First-principles data

crystal, space group, case, observed, theory, remark, volume per atom [Å³/atom]
rhombohedral YAlS3, R-3c, -, -, PBEsol, -, 19.0
hexagonal PbHgSSe, P6_3mc, -, -, LDA, -, 27.4
tetragonal ordered HgS0.8Te0.2, I-4m2, +3% equibiaxial strain in (100), -, r2SCAN, -, 28.7
Li2MnO2, P-3m1, +0.5% uniaxial strain along [0001], unstrained Li2MnO2 (P-3m1): volume = 9.38 Å³/atom (diffraction), rigid-ion Morse (force field), -, 9.3
vacancy-ordered double perovskite cesium tin(IV) iodide, -, +2% [001] uniaxial strain, "unstrained Cs2SnI6 (Fm-3m): volume = 43.67 Å³/atom (293 K, diffraction)", PET-OMAD-S+D3(BJ) (machine-learned potential), -, 39.4
trigonal ordered In0.25Ga0.25Al0.5N, P3m1, -, -, PET-MAD-S 1.6 (machine-learned potential), -, 11.9
tetragonal TiNbRu4Al2, P4/mmm, +1% equibiaxial strain in (001), -, PET-OMAD-S (machine-learned potential), -, 14.2
tetragonal YInN2, P4/mmm, at a pressure of 3 GPa, -, PBE, -, 13.8
Pb2NbZrO6, P4/mmm, +1% biaxial strain in the (001) plane, -, CHGNet 0.3.0 (machine-learned potential), -, 14.6
GaAlP2, P-4m2, -, -, PBE, -, 21.2
trigonal PdPtSbSn, P3m1, -, -, PET-OMAD-S (machine-learned potential), -, 20.1
tetragonal ZnPb4Se5, I-4m2, -, -, GFN1-xTB (tight binding), doubtful: it relaxed to a cell whose proportions differ from the given one's by over 8%, 34.3
2H-aluminum phosphide, -, at a pressure of 1 GPa, -, r2SCAN+D3(BJ), -, 20.1
tetragonal NbGe2 (niobium digermanide), I4/mmm, -, -, PBE, -, 16.8
zinc-blende Si0.5Ge0.5, -, -, -, PBEsol, -, 21.5
monoclinic Mo3CrN4, C2/m, +1% [0001] uniaxial strain, -, PBEsol, -, 9.4